Simulation summary

1. Fe3 Ga2 In1 Ir3 Ti3 in Imm2: DFT (r2SCAN) density 11.52 g cm⁻³, average distance from each atom to its closest neighbor 2.567 Å, cell length a 4.263 Å, lattice parameter b 12.78 Å, unit-cell parameter c 6.044 Å, mean separation ⟨d⟩ between gallium and its 8 closest neighbors 2.587 Å
2. Bi1 Ga3 S2 Te4 in R3m: r2SCAN+D3(BJ)-ATM+SOC (remark: doubtful: it includes the strain energy of another functional's geometry) formation energy -0.25 eV per atom
3. Ag2 Au1 Te4 Ti1 Tl1 in P-42m: HSE12 cell volume per atom 33.8 Å³ per atom
4. Hf1 N2 Ti2 in Immm: DFT (PBEsol) (remark: without LO-TO splitting) highest phonon wavenumber at q = 0 (without LO–TO splitting) 623 1/cm
5. Ag3 Al1 Ga2 O6 in C2/m, +2% [001] uniaxial strain: DD-r2SCANH calculated minimum vertical band gap 2.951 eV
6. C1 Nb2 Si2 Sr1 in P4/mmm: DFT (PBEsol) (remark: without LO-TO splitting) highest phonon wavenumber at q = 0 (without LO–TO splitting) 619 1/cm
7. Co1 Nb1 Ta1 in Fmmm: DFT (PBEsol) (remark: without LO-TO splitting) highest phonon wavenumber at q = 0 (without LO–TO splitting) 327 1/cm
8. Ag3 Li1 S2 Se2 Ti1 in Cmm2: DD-RSH-CAM calculated energy gap 2.87 eV
9. F3 N1 O4 Sn3 in R3, pressurized to 2.5 GPa: DFT (r2SCAN) (remark: doubtful: two programs disagree under PBEsol) calculated minimum vertical band gap 1.734 eV
10. Al1 N1 in F-43m, +3.6% [001]/[110] shear strain: hybrid DFT (HSE06) average distance from each atom to its closest neighbor 1.876 Å, minimum first-shell coordination distance d_min of N 1.876 Å, longest center-to-vertex distance in the N coordination polyhedron 1.906 Å
11. Ir1 Mg4 Rh1 Sn2 in P-6m2: DFT (PBEsol) formation energy -0.44 eV per atom
12. Ba2 O8 Sr4 Zr1 in I4/mmm: SevenNet-0 (machine-learned potential) cell volume per atom 19.1 Å³ per atom
13. Ag6 As1 P1 S8 in Pm: DFT (r2SCAN) calculated energy gap 1.03 eV
14. Hf1 Pt3 Se10 Sn1 in P3m1, pressurized to 1.5 GPa: r2SCAN+D3(BJ) cell volume per atom 21.9 Å³ per atom
15. Nb2W3C2N3 in P-6m2: DFT (PBEsol) cell volume per atom 10.4 Å³ per atom
16. Ca1 Ge1 La2 O1 in P4/mmm, keeping the CaLa2SnO lattice: vdW-DF3-opt2 DOS within ~0.2 eV of EF 0.863 states/eV per atom
17. Cs1 In1 Se2 in I-4m2: DFT (PBEsol) single-crystal elastic constant C13 19.20 GPa, single-crystal elastic constant C33 45.34 GPa, single-crystal elastic constant C44 17.94 GPa, VRH Poisson's ratio 0.268, polycrystalline longitudinal sound velocity 3.116 km/s, polycrystalline transverse sound velocity 1.755 km/s
18. Ag1 Co2 Ni3 in P4/mmm, +0.75% (001) biaxial strain: SevenNet-0 (machine-learned potential) lowest zone-centre optic mode frequency (negative when imaginary) 68.62 1/cm
19. Co1 Fe1 Ga1 Hf1 in F-43m: DFT (r2SCAN) formation energy -0.27 eV per atom
20. Pt1 Zn1 Zr6 in Pm-3: HISS cell volume per atom 20.5 Å³ per atom
21. Fe1 Ru1 Sc1 Zr1 in F-43m, -0.75% (001) biaxial strain: DFT (PBEsol) cell volume per atom 15.5 Å³ per atom
22. Ba2PdGe in Amm2: PET-MAD-S 1.6 (machine-learned potential) bulk modulus 37 GPa
23. Ge2 Mn3 Sn1 in P6/mmm: vdW-DF-C09 (remark: doubtful: it includes the strain energy of another functional's geometry) formation energy -0.05 eV per atom
24. K2 Se2 Zn1 in Ibam, keeping the K2ZnTe2 lattice: PET-OMAD-S (machine-learned potential) lowest zone-centre optic mode frequency (negative when imaginary) 38.76 1/cm
25. Al1 La1 Pd2 in R-3m: PET-OMat-S (machine-learned potential) bulk modulus 81 GPa
26. InGaTe2 in P3m1, -2.4% biaxial strain in the (0001) plane: r2SCAN+D3(BJ) (remark: without LO-TO splitting) highest phonon wavenumber at q = 0 (without LO–TO splitting) 255 1/cm
27. Gd3 In1 Na2 S6 in C2/m: PBEsol+SOC calculated energy gap 0.54 eV
28. Ga3 Ge1 Ir4 in P4/mmm, keeping the Co4Ga3Ge lattice: DFT (PBEsol) average distance from each atom to its closest neighbor 2.466 Å, average distance from the Ir site to its first coordination shell 2.574 Å
29. C2 Eu1 in I4/mmm, +2% (001) biaxial strain: PET-OMat-S (machine-learned potential) cell volume per atom 17.3 Å³ per atom; vs expt.: unstrained C2 Eu1 (C2/c): volume 18.70 Å³/atom (298 K, diffraction)
30. La1 Pt2 Y1 in Amm2: MS-B86bl formation energy -1.18 eV per atom
31. Ga2 Pb1 S2 Se2 in Cccm: r2SCAN+rVV10 hole effective mass (harmonic mean over directions) 0.525 m₀
32. La1 Mg1 Pt2 Zn2 in P-3m1: DFT (PBEsol) bulk modulus 105 GPa